DFT results

Na3P [Pm-3m, no. 221]
functional: HISS
electron effective mass: 0.27 electron masses

CuSiBiS [R3m, no. 160]
functional: MACE-MPA-0+D3(BJ) (machine-learned potential)
shear modulus (Hill average): 20.81 GPa
Young's modulus (Hill average): 56.34 GPa
elastic constant C11: 94.28 GPa
elastic constant C12: 50.65 GPa
elastic constant C13: 42.14 GPa
elastic constant C33: 121.3 GPa

Ag2Sb2MnS6 [C2/m, no. 12]
functional: r2SCAN
lattice constant a: 6.542 Å
lattice constant b: 11.25 Å
lattice constant c: 6.721 Å
density: 5.057 g/cm³
mean distance to the nearest neighbour: 2.598 Å
β of the conventional cell: 110.2 °

In2O3 [C2/m, no. 12], at a pressure of 10 GPa
functional: r2SCAN
electron effective mass: 0.18 electron masses
experiment: In2O3 (cubic, Ia-3) at ambient pressure: electron mass 0.3 m_e

K2InBiI6 [R3]
functional: PBEsol
elastic Debye temperature: 93.31 K

PdS2Br6 [P-1, no. 2], at a pressure of 4 GPa
functional: r2SCAN+rVV10
remark: doubtful
hole mass (harmonic mean over directions): 0.548 m_e

eta-TiNi3
functional: HSE06
density of states within about 0.4 eV of the Fermi level: 0.137 states/eV per atom

C28Cl14O6 [P21/c, no. 14]
functional: SevenNet-0+D3(BJ) (machine-learned potential)
formation energy: -0.26 eV per atom

LuSe5 [Cmcm], +1.5% biaxial strain in the (010) plane
functional: r2SCAN+D3(BJ)
density of states within about 0.4 eV of the Fermi level: 0.525 states/eV per atom
energy relative to the unstrained cell: 4.351 meV/atom
mean in-plane stress, positive in tension: 1.465 GPa

PdN2F14 [I4/m, no. 87]
functional: HSE06+D3
computed band gap: 4.77 eV

LaFe4Al8 [I4/mmm], spins ferromagnetic
functional: LDA
magnetic moment: 0.42 μB per atom

IrP [Pnma, no. 62]
functional: LAK
remark: doubtful: it includes the strain energy of another functional's geometry
formation energy: -0.40 eV per atom

MgCdC2N4 [R-3m, no. 166], lattice parameters set to MgZnC2N4 values
functional: PBEsol
computed band gap: 2.91 eV

CdSc4P4Se [R3m]
functional: PET-MAD-S 1.6 (machine-learned potential)
lowest optical phonon at the zone centre (negative if imaginary): 30.88 cm⁻¹

BaCaTi2O6 [Pmm2, no. 25], biaxially strained by +2.4% in the (100) plane
functional: HSE06
volume: 12.6 Å³ per atom

Ni5Co2Ag4 [Cm, no. 8]
functional: r2SCAN
formation energy: 0.28 eV per atom

TaCo3Al2 [P4/mmm]
functional: TM
density of states within about 0.2 eV of the Fermi level: 0.470 states/eV per atom

Fe2B [I4/mcm, no. 140], biaxially strained by +1.2% in the (001) plane
functional: PBEsol
energy relative to the unstrained cell: 4.215 meV/atom
mean in-plane stress, positive in tension: 6.533 GPa

PdAg2Cu3Sn6 [P3m1]
functional: r2SCAN
reflectance at 589 nm: 77.07 %
refractive index at 589 nm: 1.975
extinction coefficient at 589 nm: 5.059
refractive index at 193 nm: 0.903
extinction coefficient at 193 nm: 1.893

Mg4Zn3O7 [R-3m]
functional: mBJ
hole mass (harmonic mean over directions): 1.581 m_e

In2Ga2PSb3 [P-4m2, no. 115], lattice parameters set to In2Al2PSb3 values
functional: r2SCAN
remark: doubtful: the gap is so narrow that the bands may be crossed or inverted
computed band gap: 0.04 eV

In2Ga2AsSb3 [R-3m, no. 166], ε_[0001] = -0.75%, uniaxial
functional: r2SCAN-L
volume: 24.9 Å³ per atom

VSnS2Se2 [P-3m1, no. 164], lattice parameters set to NbSnS2Se2 values
functional: r2SCAN+rVV10
density of states within about 0.2 eV of the Fermi level: 0.290 states/eV per atom
spin polarisation near the Fermi level: 84.99 %
largest spin moment on one atom: 1.398 μB

Ge [Im-3m, no. 229]
functional: OFR2
volume: 18.3 Å³ per atom
experiment: Ge (Fd-3m): volume 22.63 Å³/atom (298 K, diffraction)

Ga2Au2Sn [P3m1, no. 156]
functional: PET-MAD-S 1.6 (machine-learned potential)
remark: without LO-TO splitting
highest zone-center phonon: 169 cm⁻¹

TaNb11 [Immm, no. 71]
functional: r2SCAN
density of states within about 0.4 eV of the Fermi level: 1.387 states/eV per atom

Mn3Co2PtNi2 [Fmm2], -1.2% biaxial strain in the (001) plane
functional: r2SCAN
remark: doubtful: it relaxed to a cell whose proportions differ from the given one's by over 8%
volume: 12.4 Å³ per atom

Y3GaO6 [Cmc21, no. 36]
functional: r2SCAN
computed smallest direct gap: 4.477 eV
experiment: band gap 5.49 eV (powder, UV-visible absorption)

α-CO [P213]
functional: LDA
volume: 17.0 Å³ per atom

Y2Si2O7 [Fd-3m, no. 227], ε_[110] = -0.5%, uniaxial
functional: PET-MAD-S 1.6 (machine-learned potential)
volume: 10.1 Å³ per atom
experiment: unstrained Y2Si2O7 (C2/m): volume 12.92 Å³/atom (280 K, diffraction)

NpSbS [P4/nmm, no. 129]
functional: PBEsol+SOC
density of states within about 0.2 eV of the Fermi level: 1.875 states/eV per atom
largest spin moment on one atom: 3.317 μB
largest orbital moment on one atom, in size: 3.118 μB

CsVCl6 [F-43m, no. 216]
functional: HSE06
computed band gap: 2.07 eV